BiCd2AsO6 (space group Cmc2_1, #36), V(O) (q = 0) center (site 2 of 4), 40-atom simulation cell by r²SCAN0+SOC => computed largest energy gap near the Fermi level 4.200 eV, computed E_LUMO − E_HOMO 4.200 eV
SnSrO3 (space group Imma, #74), Si(O) center (3-fold site), 1 out of 18 by r²SCAN+D3(BJ) => computed largest energy gap near the Fermi level 1.008 eV, computed E_LUMO − E_HOMO 0.271 eV; vs experimental value: undoped SnSrO3 (orthorhombic, Pnma): optical gap = 3.88 eV (powder, UV-Vis reflectance)
alpha-V2O5, Pb(V) center, 1 out of 8 by PBEsol => total magnetization of the cell 1 μ_B, largest atomic spin magnetic moment 0.707 μ_B
AlBa3O (space group Pm-3m, #221) by HSE06 => mean atomic volume 33 Å3/atom
CuIr2La2 (space group C2/m, #12), V(Cu) (q = 0) center, vs. pure elements, 30 atoms/cell by HSE06 (remark: doubtful: it includes the strain energy of another functional's geometry) => ΔEf 1.1 eV
ZnTi6Te2(10-10) surface (space group P-62m, #189), 18.3 Å thick film by optB86b-vdW => D(E) averaged from about 0.2 eV below to about 0.2 eV above EF 1.104 states/eV per atom
Ga3AlAg4Te8 (space group P1, #1) by HSE06 => mixing enthalpy with respect to P21/c AgGaTe2 and P21/c AgAlTe2 0.508 meV/atom
Mo4TaN5 (space group Amm2, #38), N(i) (q = 0) center, vs. pure elements, 50 atoms/cell by r2SCAN => ΔEf 4.2 eV
Ge3Si11 (space group Cm, #8), Si(Ge) (q = 0) center (site 3 of 3), supercell of 28 atoms, under silicon-rich conditions by LDA (remark: doubtful: it includes the strain energy of another functional's geometry) => ΔEf 0.0 eV
Zn2IrPd5 (space group Cmmm) by r2SCAN => mean atomic volume 14 Å3/atom
Ni2Si (space group Fm-3m, #225) by r2SCAN => mean atomic volume 12 Å3/atom; vs experimental value: Ni2Si (P63/mmc): volume = 10.51 Å³/atom (diffraction)
AuPd8 (space group I4/mmm, #139), V(Pd) (q = 0) center (next to 2 Au and 10 Pd), 27-atom simulation cell by BEEF-vdW => D(E) averaged from about 0.4 eV below to about 0.4 eV above EF 1.663 states/eV per atom